DFT results

Crystal; Symmetry; System; experiment; Functional; Volume [Å³/atom]
Zr2Ag3; P4/nmm; +1% biaxial strain in the (100) plane; -; PET-MAD-S 1.6 (machine-learned potential); 19.4
Ca5MgSSe5; Cm; -; -; DFT (r2SCAN); 24.7
BP (boron phosphide); P-6m2, hexagonal; -; BP (F-43m): volume 11.68 Å³/atom (diffraction); PET-OMat-S (machine-learned potential); 10.5
MgIn5O8; F-43m, cubic; -; -; r2SCAN-L; 13.7
La2RuCuZn4; Amm2, orthorhombic; -; -; vdW-DF2; 21.8
ordered Sr0.75Ca0.25O; Pm-3m, cubic; +0.5% uniaxial strain along [001]; -; PET-OMat-S (machine-learned potential); 16.9
ordered InP0.25As0.5Sb0.25; I-4, tetragonal; -; -; DFT (r2SCAN); 29.3
Pb2GeTe2F2; P-4m2, tetragonal; -; -; LC-ωPBE; 25.5
ordered In0.5Al0.25Ga0.25P0.5Sb0.5; Cm, monoclinic; -; -; DFT (PBEsol); 26.8
LaBiRuAlO6; R3, rhombohedral; at 12 GPa; -; BEEF-vdW; 11.3
InGaBAlSb4; Pm, monoclinic; -; -; DFT (PBEsol); 27.2
SrCaPtAl; R3m, rhombohedral; -; -; SevenNet-l3i5 (machine-learned potential); 32.3
B3N2P; I-4m2, tetragonal; at 9 GPa; -; vdW-DF3-opt1; 7.4
ordered In0.5Al0.5N; Pmn21, orthorhombic; +0.8% uniaxial strain along [010]; -; PET-MAD-S 1.6 (machine-learned potential); 12.8
NbMoRhAl5; Pmm2, orthorhombic; -; -; DFT (r2SCAN); 15.1
HfVWSi6; Fmm2; -; -; DFT (r2SCAN); 14.0
Ta2Pd; I4/mcm; -; -; MS-PBEl; 17.1
Zn2Cd3SeS4; Cm; -; -; DFT (PBEsol); 23.0
CaHOBr; P63mc, hexagonal; -; -; HSEsol+SOC; 16.8
MoRh; Cmmm, orthorhombic; -; -; TM; 14.5
YHfAg; P21/m, monoclinic; -; -; DFT (PBEsol); 22.4
wurtzite GaP; P63mc; -; GaP (F-43m): volume 20.24 Å³/atom (diffraction); DFT (LDA); 19.7
Mg3Hf2Ru; P4/mmm, tetragonal; -; -; DFT (LDA); 19.3
Hf2ZrRh; P4/mmm; -; -; HSEsol+SOC; 19.3
A15 trivanadium silicide; Pm-3n, cubic; -3% uniaxial strain along [110]; unstrained V3Si (Pm-3n): volume 13.30 Å³/atom (diffraction); DFT (PBEsol); 12.5
ordered In0.4Al0.6As0.4Sb0.6; R3m, rhombohedral; -; -; LC-ωPBE; 27.5
Ag4Cl3Br; I-42m; -; -; GFN1-xTB (tight binding); 28.6
Rb2TiCl4Br2; I4/mmm, tetragonal; -; -; hybrid DFT (HSE06); 31.0
WC-type NbN; P-6m2; at 7.5 GPa; NbN (P-6m2) at ambient pressure: volume 10.44 Å³/atom (diffraction); TM; 10.6
NbTe2Br2; P-1; +4.5% biaxial strain in the (001) plane; -; r2SCAN+D3(BJ); 31.2
Mg4Se3O; P-43m; -; -; r2SCAN0; 21.3
Zr2InN; R-3m; -; -; DFT (PBEsol); 17.0